Simulation summary

1. orthorhombic perovskite KNbO₃: r2SCAN, without spin-orbit coupling, over all directions conduction-band effective mass 0.59 m₀
2. rhombohedral Mo₃Te₃I (R3̄): r²SCAN computed electronic band gap 0.0 eV; vs measured: band gap 0 eV (a metal, no gap)
3. monoclinic Hf₂Ta₄Rh₅Ir₂Sb₇ (C2): MS2 V/N 20 Å³/atom
4. hexagonal Sr₃SiO (P6₃/m), ISPIN = 1: HSE06 ΔH_f -1.3 eV/atom
5. Li2CdSnS4 (C2): r2SCAN+rVV10 bulk modulus 26 GPa
6. orthorhombic BaNb₂MoO₆ (Cmcm), start: HSE06: G0W0 from HSE06 (with r2SCAN's spin-orbit coupling added) minimum direct G0W0 band gap with spin-orbit coupling (HSE06 starting point) 2.19 eV, minimum direct gap minus fundamental gap (G0W0 on HSE06, with spin-orbit coupling) 0.00 eV
7. K2PdSe2 (C2/m): HSE06 computed smallest valence-to-conduction band separation at the same k-point 2.36 eV, computed fundamental gap including spin–orbit effects 1.77 eV
8. Li2Nb7O11 (P-3m1): r²SCAN V/N 12 Å³/atom
9. Ta5GaSi3 (Pnma), (100) surface: r²SCAN specific surface energy 2.2 J m⁻²
10. wurtzite MnO (P6₃mc), (101̄0) facet: r2SCAN+U specific surface energy 1.0 J m⁻²
11. monoclinic Be₂NiMnAl₂O₈ (P2₁/m): r2SCAN+U magnetic moment per atom 0.0 μB per atom
12. monoclinic Mg₄SnGe₁₁Se₂₄ (P2): r2SCAN+rVV10 ΔH_f -0.5 eV/atom
13. monoclinic Y₂GaHf₃N₃ (C2/m), (001) facet: r²SCAN specific surface energy 1.9 J m⁻²
14. CsBa20O20 (Fmmm): r2SCAN+rVV10 average surface energy of the equilibrium crystal shape 0.16 J m⁻², dominant facet family's share of the equilibrium crystal shape (ECS) area 74 %, flatness of the Wulff construction 5.82, elongation of the Wulff polyhedron 1, ECS sphericity 0.56, formation energy of a 5 nm nanoparticle -2.606 eV/atom
15. CsCaSb (P4/nmm): r2SCAN+rVV10 ΔH_f -1.0 eV/atom
16. orthorhombic CdSiP₂ (Pca2₁): r²SCAN ρ_calc 3.96 g/cc, E_hull (compound itself excluded from the hull) -111 meV atom⁻¹, E_coh per atom 3.42 eV/atom; vs measured: CdSiP2 (chalcopyrite, I-42d): density 4 g/cm³
17. orthorhombic ZnBeI₄ (Pnma): r2SCAN+rVV10 V/N 34 Å³/atom
18. monoclinic NaInGeSe₄ (P2₁): r2SCAN+rVV10 magnetic moment per atom 0.0 μB per atom
19. monoclinic Lu₂O₂(O₂) (C2/m): r²SCAN ρ_calc 9.47 g/cc, E_hull (compound itself excluded from the hull) 25 meV atom⁻¹, E_coh per atom 6.53 eV/atom
20. tetragonal TiAl₂Ge (P4₂/mmc), (112) facet: r²SCAN specific surface energy 1.1 J m⁻²
21. tetragonal rutile SnO₂: HSE06 computed electronic band gap 2.9 eV; vs measured: band gap 3.6 eV (300 K, optical)
22. Cs2Pt2In (P-3m1): r2SCAN+rVV10 computed electronic band gap 0.0 eV
23. monoclinic Ag₂HgSnTeS₃ (Cm): HSE06+D3 computed electronic band gap 0.8 eV
24. K2H6C3(HCO3)2 (C2/c): r2SCAN+rVV10 magnetic moment per atom 0.0 μB per atom